Relaxed structures from a DFT study of interstitial W in CdS (F-43m)

They can include metastable forms and reference structures, such as a clean host or a free molecule. Learned potentials proposed many of the starting structures, and made any amorphous part.

A periodic cell (Cd27S27W, charge +4, net moment 2 μB), relaxed in DD-RSH-CAM:
55
Lattice="-8.8163 0 8.8163 0 8.8163 8.8163 -8.8163 8.8163 0" pbc="T T T"
Cd -0.15 0.155 0.145
Cd -2.798 2.79 0.14
Cd -5.888 5.894 0.348
Cd -2.778 0.165 2.783
Cd -0.151 2.78 2.792
Cd -5.873 2.976 2.966
Cd -8.79 5.879 2.97
Cd -2.971 5.864 2.972
Cd -5.884 8.779 2.975
S -4.412 4.402 4.417
S -7.343 7.327 4.415
S -10.279 10.276 4.459
Cd -5.878 0.371 5.878
Cd -8.791 2.977 5.878
Cd -2.966 2.977 5.881
Cd -11.419 5.89 5.875
Cd -5.878 5.874 5.88
Cd -0.348 5.895 5.887
Cd -8.782 8.774 5.879
Cd -2.976 8.781 5.88
Cd -5.883 11.413 5.881
S -7.342 4.402 7.343
S -4.411 7.328 7.344
S -10.251 7.38 7.402
S -7.387 10.239 7.394
S -13.175 10.318 7.402
S -10.311 13.18 7.395
Cd -5.881 2.977 8.794
Cd -8.784 5.862 8.787
Cd -2.971 5.879 8.793
Cd -11.731 8.84 8.841
Cd -5.872 8.774 8.786
Cd -8.832 11.732 8.833
S -10.287 4.432 10.287
S -13.174 7.385 10.324
S -7.397 7.382 10.255
S -16.121 10.276 10.291
S -10.288 10.289 10.287
S -4.45 10.278 10.282
S -13.187 13.182 10.267
S -7.389 13.177 10.315
S -10.283 16.123 10.287
Cd -5.877 5.89 11.428
Cd -8.842 8.843 11.728
Cd -11.742 11.735 11.739
S -10.321 7.387 13.174
S -13.187 10.246 13.186
S -7.397 10.318 13.174
S -10.264 13.18 13.185
S -16.026 13.36 13.377
S -13.362 16.033 13.368
W -14.7 14.706 14.708
S -13.369 13.358 16.03
S -16.037 16.042 16.041
S -10.291 10.279 16.118

A periodic cell (Cd27S27W, charge +3, net moment 3 μB), relaxed in DD-RSH-CAM:
55
Lattice="-8.8163 0 8.8163 0 8.8163 8.8163 -8.8163 8.8163 0" pbc="T T T"
Cd -0.131 0.137 0.129
Cd -2.878 2.898 0.066
Cd -5.902 5.919 0.31
Cd -2.809 0.14 2.811
Cd -0.074 2.891 2.87
Cd -5.868 2.956 2.968
Cd -8.793 5.872 2.968
Cd -2.96 5.862 2.962
Cd -5.888 8.796 2.97
S -4.41 4.403 4.416
S -7.344 7.331 4.415
S -10.272 10.286 4.438
Cd -5.884 0.231 5.877
Cd -8.793 2.957 5.888
Cd -2.966 2.957 5.875
Cd -11.459 5.916 5.86
Cd -5.878 5.875 5.88
Cd -0.297 5.909 5.887
Cd -8.789 8.793 5.874
Cd -2.967 8.795 5.889
Cd -5.89 11.483 5.87
S -7.343 4.403 7.346
S -4.41 7.33 7.347
S -10.249 7.384 7.395
S -13.202 10.295 7.374
S -7.376 10.254 7.382
S -10.312 13.181 7.378
Cd -5.886 2.956 8.793
Cd -8.797 5.86 8.797
Cd -2.965 5.871 8.794
Cd -11.742 8.844 8.831
Cd -5.867 8.793 8.792
Cd -8.83 11.742 8.83
S -7.395 7.386 10.246
S -10.286 4.427 10.289
S -13.179 7.388 10.329
S -16.14 10.286 10.301
S -10.287 10.29 10.286
S -4.433 10.286 10.277
S -13.199 13.18 10.26
S -7.377 13.177 10.32
S -10.285 16.123 10.29
Cd -5.875 5.906 11.461
Cd -8.833 8.844 11.739
Cd -11.745 11.742 11.741
S -10.325 7.388 13.18
S -13.194 10.257 13.198
S -7.376 10.299 13.199
S -10.26 13.179 13.2
S -16.092 13.323 13.297
S -13.328 16.008 13.321
W -14.682 14.636 14.717
S -10.299 10.288 16.142
S -13.284 13.306 16.116
S -16.071 16.013 16.074

A periodic cell (Cd27S27W, charge +2, net moment 2 μB), relaxed in DD-RSH-CAM:
55
Lattice="-8.8163 0 8.8163 0 8.8163 8.8163 -8.8163 8.8163 0" pbc="T T T"
Cd -5.944 8.768 2.848
Cd -5.877 2.977 2.904
Cd -11.701 8.809 2.913
S -7.411 7.284 4.32
S -4.394 4.418 4.392
S -10.261 10.295 4.398
Cd -5.882 5.93 5.766
Cd -3.018 8.727 5.768
Cd -8.748 8.825 5.778
Cd -5.957 11.681 5.772
Cd -2.922 2.954 5.863
Cd -14.684 8.81 5.888
S -7.488 4.388 7.297
S -10.283 7.196 7.321
S -4.47 7.311 7.324
S -7.355 10.222 7.335
S -13.207 10.295 7.338
S -10.279 13.218 7.317
W -9.511 5.167 8.095
Cd -0.062 8.751 8.722
Cd -5.951 14.644 8.725
Cd -2.957 5.856 8.763
Cd -5.666 9.013 8.764
Cd -14.702 11.687 8.833
Cd -8.829 11.741 8.767
Cd -11.829 8.826 8.852
Cd -8.041 6.662 9.571
S -10.312 4.387 10.116
S -13.285 7.288 10.194
S -16.231 10.23 10.191
S -10.266 10.224 10.239
S -13.278 13.219 10.232
S -7.361 13.18 10.233
S -10.324 16.132 10.227
S -4.275 10.395 10.329
S -6.689 7.975 10.915
Cd -11.829 11.676 11.643
Cd -8.872 14.637 11.646
Cd -11.84 5.933 11.722
Cd -17.586 11.692 11.721
Cd -8.84 9.019 11.933
Cd -14.477 14.652 11.935
S -10.278 7.314 13.13
S -13.289 10.213 13.129
S -16.183 13.224 13.139
S -10.35 13.151 13.092
S -7.272 10.398 13.321
S -13.087 16.217 13.324
Cd -8.835 5.862 14.642
Cd -8.964 11.682 14.586
Cd -11.802 14.544 14.608
S -10.359 10.183 16.058
S -13.321 13.156 16.063
S -16.187 16.139 16.089
Cd -11.834 11.682 17.449

A periodic cell (Cd27S27W, charge +1, net moment 3 μB), relaxed in DD-RSH-CAM:
55
Lattice="-8.8163 0 8.8163 0 8.8163 8.8163 -8.8163 8.8163 0" pbc="T T T"
Cd -5.863 5.867 0.005
Cd -0.123 2.889 2.932
S -4.62 4.465 4.192
S -7.38 7.38 4.398
S -10.48 10.248 4.471
W -3.737 2.474 5.065
Cd -5.939 11.716 5.848
Cd -5.986 5.904 5.891
Cd -8.921 8.752 5.878
Cd -2.974 8.794 5.851
Cd -11.074 12.814 6.503
S -13.148 10.265 7.146
S -7.394 4.325 7.262
S -10.351 7.218 7.282
S -4.413 7.275 7.322
S -7.432 10.24 7.304
S -9.644 13.893 7.992
Cd -5.886 2.891 8.688
Cd -5.974 8.727 8.729
Cd -11.753 8.758 8.708
Cd -8.826 0.046 8.822
Cd -8.882 5.763 8.75
Cd -3.021 11.693 8.754
Cd -8.706 11.691 8.932
Cd -2.987 6.081 9.043
S -10.367 4.325 10.243
S -7.432 7.247 10.207
S -10.333 10.242 10.208
S -4.486 10.179 10.193
S -13.243 13.161 10.188
S -13.226 7.385 10.258
S -16.168 10.341 10.28
S -7.302 13.243 10.338
S -10.248 16.296 10.42
Cd -5.995 5.73 11.648
Cd -6 11.592 11.64
Cd -11.732 5.908 11.651
Cd -8.909 8.728 11.665
Cd -14.719 8.838 11.73
Cd -11.794 11.714 11.7
Cd -3.096 8.764 11.768
Cd -8.827 14.683 11.767
S -13.333 15.994 13.126
S -10.309 7.277 13.234
S -7.443 10.178 13.154
S -13.246 10.269 13.211
S -16.271 13.164 13.22
S -10.324 13.171 13.156
Cd -5.862 8.775 14.55
Cd -8.886 11.69 14.616
Cd -11.835 14.599 14.619
Cd -8.574 6.104 14.663
S -10.322 10.242 16.134
S -13.298 13.173 16.133
S -16.02 16.311 16.222

A periodic cell (Cd27S27W), relaxed in DD-RSH-CAM with forces of up to 0.18 eV/Å left:
55
Lattice="-8.8163 0 8.8163 0 8.8163 8.8163 -8.8163 8.8163 0" pbc="T T T"
Cd -3.107 3.116 0.041
Cd -6.138 6.148 0.199
Cd -0.287 0.303 0.276
Cd -8.791 5.931 2.879
Cd -5.925 2.964 2.964
Cd -2.962 5.925 2.966
Cd -3.103 0.044 3.1
Cd -0.044 3.108 3.099
S -4.4 4.394 4.406
S -7.319 7.334 4.372
S -10.3 10.296 4.46
Cd -8.794 2.897 5.902
Cd -5.859 5.877 5.862
Cd -8.81 8.772 5.884
Cd -11.776 11.777 5.927
Cd -6.123 0.184 6.123
Cd -0.189 6.137 6.128
S -10.277 7.107 7.139
S -7.163 10.235 7.172
S -7.313 4.363 7.319
S -4.363 7.332 7.321
S -13.186 10.254 7.396
S -10.264 13.189 7.394
Cd -11.68 8.622 8.635
Cd -8.65 11.682 8.657
Cd -8.777 5.878 8.79
Cd -2.871 5.925 8.787
Cd -5.877 8.767 8.816
Cd -14.716 11.705 8.792
S -10.016 9.99 10.027
S -12.941 12.962 10.045
S -10.305 4.456 10.306
S -7.121 7.1 10.29
S -13.198 7.401 10.288
S -4.457 10.301 10.304
S -7.395 13.195 10.276
S -16.21 10.444 10.432
S -10.43 16.218 10.431
Cd -11.477 11.477 11.483
Cd -14.269 14.278 11.63
Cd -8.62 8.619 11.683
Cd -14.725 8.824 11.707
S -12.992 10.1 12.992
S -10.05 12.972 12.951
S -10.279 7.4 13.199
S -7.394 10.261 13.193
S -16.35 13.504 13.531
S -13.511 16.346 13.506
W -14.344 14.334 14.349
Cd -11.621 14.297 14.29
Cd -14.381 11.586 14.384
Cd -11.705 8.823 14.72
S -10.438 10.453 16.208
S -13.541 13.517 16.358
S -16.451 16.45 16.447

A periodic cell (Cd27S27W, charge +6), relaxed in DD-RSH-CAM:
55
Lattice="-8.8163 0 8.8163 0 8.8163 8.8163 -8.8163 8.8163 0" pbc="T T T"
Cd -0.203 0.197 0.198
Cd -2.733 2.725 0.196
Cd -5.889 5.902 0.533
Cd -2.73 0.204 2.731
Cd -0.207 2.722 2.73
Cd -5.855 2.976 2.972
Cd -2.975 5.847 2.977
Cd -8.782 5.89 2.98
Cd -5.897 8.778 2.984
S -4.414 4.404 4.42
S -7.34 7.329 4.42
S -10.281 10.273 4.46
Cd -5.876 0.543 5.879
Cd -8.78 2.978 5.891
Cd -2.97 2.977 5.864
Cd -11.231 5.9 5.876
Cd -5.878 5.875 5.878
Cd -0.534 5.903 5.891
Cd -8.777 8.776 5.865
Cd -2.985 8.777 5.89
Cd -5.888 11.236 5.882
S -7.338 4.405 7.339
S -4.415 7.328 7.34
S -10.238 7.412 7.429
S -7.414 10.235 7.419
S -13.151 10.327 7.424
S -10.324 13.158 7.415
Cd -5.896 2.98 8.785
Cd -8.777 5.85 8.779
Cd -2.982 5.89 8.785
Cd -5.86 8.773 8.777
Cd -8.844 11.732 8.848
Cd -11.721 8.854 8.857
S -7.425 7.412 10.239
S -10.286 4.443 10.282
S -13.148 7.412 10.342
S -16.113 10.271 10.287
S -10.29 10.299 10.29
S -4.455 10.274 10.28
S -13.171 13.161 10.256
S -7.408 13.156 10.33
S -10.283 16.106 10.287
Cd -5.88 5.899 11.245
Cd -8.855 8.857 11.717
Cd -11.735 11.735 11.732
S -10.335 7.413 13.147
S -13.167 10.243 13.165
S -7.417 10.325 13.15
S -10.252 13.158 13.168
S -15.965 13.421 13.439
S -13.421 15.963 13.431
W -14.697 14.692 14.706
S -13.43 13.421 15.971
S -15.971 15.966 15.978
S -10.285 10.271 16.107

A periodic cell (Cd27S27W, charge +1, net moment 1 μB), relaxed in DD-RSH-CAM with forces of up to 0.19 eV/Å left:
55
Lattice="-8.8163 0 8.8163 0 8.8163 8.8163 -8.8163 8.8163 0" pbc="T T T"
Cd -5.859 5.863 0.003
Cd -0.116 2.92 2.896
S -4.534 4.396 4.267
S -7.369 7.372 4.4
S -10.478 10.275 4.455
W -3.752 2.333 5.082
Cd -5.934 11.727 5.844
Cd -5.961 5.888 5.871
Cd -8.907 8.769 5.862
Cd -2.971 8.797 5.85
Cd -11.087 12.688 6.516
S -13.175 10.262 7.171
S -7.409 4.354 7.262
S -10.363 7.265 7.273
S -4.415 7.276 7.316
S -7.427 10.252 7.3
S -9.674 13.851 7.96
Cd -5.924 2.919 8.705
Cd -8.897 5.809 8.737
Cd -5.973 8.733 8.718
Cd -11.76 8.771 8.742
Cd -8.83 0.033 8.81
Cd -3.015 11.701 8.752
Cd -2.987 6.07 9.024
Cd -8.682 11.696 8.952
S -10.372 4.356 10.225
S -7.431 7.265 10.204
S -4.486 10.186 10.177
S -10.326 10.256 10.219
S -13.251 13.167 10.192
S -13.232 7.377 10.27
S -16.18 10.333 10.273
S -7.279 13.244 10.356
S -10.246 16.279 10.41
Cd -5.987 5.758 11.65
Cd -11.751 5.9 11.673
Cd -8.907 8.736 11.669
Cd -14.721 8.84 11.731
Cd -3.087 8.771 11.739
Cd -5.963 11.599 11.666
Cd -11.794 11.726 11.706
Cd -8.824 14.679 11.771
S -13.329 16.02 13.123
S -10.311 7.282 13.228
S -7.447 10.191 13.154
S -13.244 10.273 13.21
S -16.263 13.169 13.203
S -10.328 13.183 13.167
Cd -5.893 8.768 14.555
Cd -8.884 11.699 14.62
Cd -11.833 14.624 14.621
Cd -8.6 6.08 14.654
S -10.319 10.248 16.133
S -13.288 13.183 16.125
S -16.037 16.283 16.217

A periodic cell (Cd27S27W, charge +1, net moment 3 μB), relaxed in DD-RSH-CAM with forces of up to 0.10 eV/Å left:
55
Lattice="-8.8163 0 8.8163 0 8.8163 8.8163 -8.8163 8.8163 0" pbc="T T T"
Cd -0.136 2.881 2.937
Cd -8.825 5.876 2.955
S -4.616 4.462 4.183
S -7.383 7.386 4.41
S -10.504 10.26 4.475
W -3.76 2.475 5.08
Cd -2.972 8.795 5.847
Cd -5.936 11.722 5.845
Cd -5.98 5.894 5.887
Cd -8.933 8.766 5.878
Cd -11.092 12.784 6.542
S -13.159 10.248 7.155
S -7.385 4.322 7.268
S -10.346 7.22 7.289
S -4.412 7.273 7.315
S -7.433 10.245 7.3
S -9.644 13.892 7.992
Cd -5.883 2.876 8.692
Cd -5.972 8.726 8.718
Cd -11.747 8.761 8.718
Cd -8.822 0.046 8.817
Cd -8.872 5.763 8.755
Cd -14.678 5.877 8.816
Cd -3.018 11.694 8.75
Cd -8.7 11.694 8.935
Cd -2.985 6.086 9.04
S -10.365 4.325 10.241
S -7.426 7.253 10.207
S -10.326 10.246 10.212
S -4.487 10.178 10.184
S -13.24 13.157 10.181
S -13.226 7.387 10.259
S -16.174 10.336 10.285
S -7.299 13.251 10.338
S -10.249 16.301 10.42
Cd -5.995 5.724 11.641
Cd -11.73 5.907 11.649
Cd -5.996 11.592 11.627
Cd -8.9 8.733 11.671
Cd -14.722 8.838 11.734
Cd -11.789 11.721 11.702
Cd -3.1 8.769 11.766
S -13.331 15.989 13.12
S -10.309 7.28 13.226
S -7.431 10.185 13.154
S -13.243 10.274 13.21
S -16.274 13.157 13.211
S -10.317 13.176 13.16
Cd -5.862 8.764 14.546
Cd -8.88 11.693 14.617
Cd -11.829 14.605 14.623
Cd -8.59 6.088 14.654
S -10.319 10.244 16.13
S -13.295 13.178 16.133
S -16.032 16.302 16.21

A periodic cell (Cd27S27W, charge +3, net moment 1 μB), relaxed in DD-RSH-CAM:
55
Lattice="-8.8163 0 8.8163 0 8.8163 8.8163 -8.8163 8.8163 0" pbc="T T T"
Cd -2.801 2.779 0.092
Cd -5.967 5.912 0.183
Cd -2.768 0.154 2.797
Cd -0.077 2.771 2.819
Cd -5.849 3.031 2.923
Cd -2.931 5.863 2.935
Cd -5.86 8.724 2.918
Cd -8.801 5.875 2.965
S -4.385 4.428 4.406
S -7.334 7.321 4.407
S -10.266 10.271 4.468
Cd -11.569 5.918 5.824
Cd -5.866 0.513 5.875
Cd -8.82 3.028 5.886
Cd -2.909 3.03 5.876
Cd -5.862 5.88 5.883
Cd -8.808 8.73 5.891
Cd -2.909 8.733 5.878
Cd -5.857 11.278 5.882
Cd -0.199 5.918 5.965
S -7.336 4.425 7.357
S -10.291 7.33 7.392
S -4.385 7.32 7.358
S -7.395 10.161 7.429
S -13.131 10.435 7.433
S -10.268 13.21 7.423
Cd -8.822 0.039 8.84
Cd -5.867 3.032 8.843
Cd -8.788 5.873 8.818
Cd -5.864 8.725 8.84
Cd -11.759 8.837 8.808
Cd -8.834 11.697 8.848
Cd -11.77 14.689 8.832
S -13.184 7.311 10.249
S -10.261 4.383 10.286
S -7.362 7.326 10.328
S -16.096 10.247 10.263
S -10.283 10.24 10.294
S -4.436 10.27 10.292
S -13.178 13.223 10.338
S -7.398 13.206 10.28
S -10.251 16.149 10.274
Cd -5.809 5.918 11.628
Cd -11.725 11.711 11.741
Cd -8.796 8.84 11.768
S -7.415 10.439 13.137
S -10.254 7.324 13.186
S -13.145 10.154 13.157
S -10.301 13.217 13.185
S -16.06 13.167 13.384
S -13.492 16.136 13.537
W -14.714 14.472 14.758
S -15.944 16.203 15.932
S -10.243 10.247 16.115
S -13.311 13.153 16.057

A periodic cell (Cd27S27W, charge +3, net moment 3 μB), relaxed in DD-RSH-CAM:
55
Lattice="-8.8163 0 8.8163 0 8.8163 8.8163 -8.8163 8.8163 0" pbc="T T T"
Cd -0.045 0.087 0.049
Cd -5.904 5.894 0.245
Cd -2.777 0.162 2.803
Cd -0.05 2.817 2.863
Cd -5.847 2.998 2.943
Cd -2.923 5.847 2.932
Cd -5.861 8.748 2.939
Cd -8.796 5.877 2.963
S -4.386 4.421 4.408
S -7.333 7.32 4.409
S -10.256 10.275 4.466
Cd -5.878 0.401 5.878
Cd -8.802 3.001 5.892
Cd -2.929 3 5.875
Cd -11.52 5.888 5.867
Cd -5.86 5.879 5.882
Cd -0.216 5.872 5.877
Cd -8.797 8.742 5.891
Cd -2.92 8.742 5.881
Cd -5.877 11.335 5.873
S -7.333 4.42 7.356
S -10.275 7.343 7.403
S -4.388 7.319 7.359
S -7.386 10.179 7.423
S -13.161 10.363 7.405
S -10.28 13.2 7.396
Cd -5.872 3.001 8.825
Cd -8.799 5.853 8.823
Cd -2.946 5.875 8.821
Cd -5.862 8.736 8.832
Cd -11.739 8.849 8.823
Cd -8.823 11.717 8.832
Cd -2.861 11.634 8.857
S -10.271 4.361 10.281
S -13.164 7.342 10.283
S -7.38 7.337 10.304
S -16.105 10.261 10.285
S -10.277 10.278 10.293
S -4.434 10.27 10.285
S -13.187 13.208 10.306
S -7.381 13.191 10.302
S -10.257 16.158 10.28
Cd -5.881 5.87 11.582
Cd -11.736 11.723 11.747
Cd -8.811 8.846 11.754
S -10.273 7.339 13.172
S -13.152 10.181 13.176
S -7.393 10.374 13.165
S -10.275 13.198 13.193
S -16.016 13.2 13.406
S -13.38 16.114 13.406
W -14.67 14.635 14.751
S -16.038 16.14 16.031
S -10.264 10.259 16.114
S -13.326 13.192 16.074

A periodic cell (Cd27S27W, charge +3, net moment 3 μB), relaxed in HSE06:
55
Lattice="-8.8163 0 8.8163 0 8.8163 8.8163 -8.8163 8.8163 0" pbc="T T T"
Cd -0.125 0.132 0.121
Cd -2.864 2.905 0.063
Cd -5.91 5.935 0.306
Cd -2.785 0.153 2.789
Cd -0.08 2.881 2.856
Cd -5.863 2.958 2.969
Cd -8.783 5.872 2.97
Cd -2.964 5.869 2.961
Cd -5.883 8.806 2.974
S -4.41 4.405 4.412
S -7.338 7.333 4.411
S -10.268 10.285 4.437
Cd -5.882 0.209 5.877
Cd -8.78 2.954 5.886
Cd -2.974 2.956 5.873
Cd -11.438 5.928 5.856
Cd -5.875 5.882 5.882
Cd -0.302 5.903 5.879
Cd -8.777 8.802 5.873
Cd -2.967 8.806 5.889
Cd -5.899 11.508 5.861
S -7.338 4.403 7.342
S -4.407 7.334 7.343
S -10.238 7.39 7.395
S -13.205 10.283 7.366
S -7.369 10.265 7.378
S -10.319 13.176 7.371
Cd -5.883 2.958 8.789
Cd -8.784 5.866 8.799
Cd -2.968 5.876 8.793
Cd -5.859 8.803 8.791
Cd -11.74 8.851 8.831
Cd -8.833 11.751 8.829
S -7.387 7.394 10.245
S -10.278 4.434 10.289
S -13.181 7.391 10.325
S -16.137 10.281 10.294
S -10.289 10.296 10.288
S -4.422 10.29 10.272
S -13.199 13.179 10.253
S -7.369 13.176 10.315
S -10.275 16.114 10.282
Cd -5.877 5.904 11.465
Cd -8.836 8.85 11.741
Cd -11.745 11.752 11.745
S -10.329 7.39 13.177
S -13.197 10.266 13.201
S -7.363 10.286 13.198
S -10.249 13.176 13.2
S -16.084 13.35 13.301
S -13.318 15.99 13.31
W -14.646 14.634 14.747
S -10.289 10.285 16.135
S -13.265 13.298 16.121
S -16.091 16 16.066

A periodic cell (Cd27S27W, charge +3, net moment 3 μB), relaxed in DD-RSH-CAM:
55
Lattice="-8.8163 0 8.8163 0 8.8163 8.8163 -8.8163 8.8163 0" pbc="T T T"
Cd -5.822 8.794 2.998
Cd -3.066 5.996 3.055
Cd -8.826 11.785 3.262
S -4.409 4.357 4.407
S -7.367 7.349 4.397
S -10.312 10.228 4.451
Cd -5.755 6.003 5.744
Cd -3.026 8.768 5.791
Cd -8.807 8.823 5.914
Cd -5.903 11.747 5.904
Cd -11.731 11.75 5.907
Cd -8.831 14.69 5.91
S -10.313 7.339 7.323
S -13.188 10.23 7.325
S -7.431 4.235 7.428
S -4.402 7.344 7.364
S -7.354 10.282 7.352
S -10.284 13.215 7.35
W -8.817 2.898 8.817
Cd -8.825 6.085 8.811
Cd -11.724 8.823 8.828
Cd -5.918 8.825 8.806
Cd -14.382 11.784 8.811
Cd -8.82 11.761 8.815
Cd -3.249 11.787 8.814
Cd -11.725 14.688 8.803
Cd -5.912 14.691 8.829
Cd -8.825 17.392 8.809
S -10.199 4.236 10.212
S -16.222 10.388 10.238
S -13.237 7.349 10.269
S -7.33 7.337 10.304
S -4.447 10.235 10.303
S -10.282 10.281 10.28
S -7.352 13.215 10.281
S -13.18 13.273 10.331
S -10.315 16.148 10.312
Cd -8.83 8.824 11.718
Cd -11.733 11.745 11.73
Cd -5.909 11.749 11.724
Cd -8.804 14.691 11.721
Cd -5.864 5.907 11.77
Cd -2.959 8.815 11.767
S -10.27 7.344 13.232
S -7.327 10.233 13.184
S -13.227 10.321 13.224
S -10.335 13.278 13.175
S -13.229 16.172 13.22
S -16.117 13.275 13.274
Cd -8.82 11.786 14.375
Cd -5.865 8.814 14.675
Cd -11.779 14.724 14.671
S -13.271 13.277 16.118
S -16.137 16.149 16.136
S -10.222 10.396 16.22
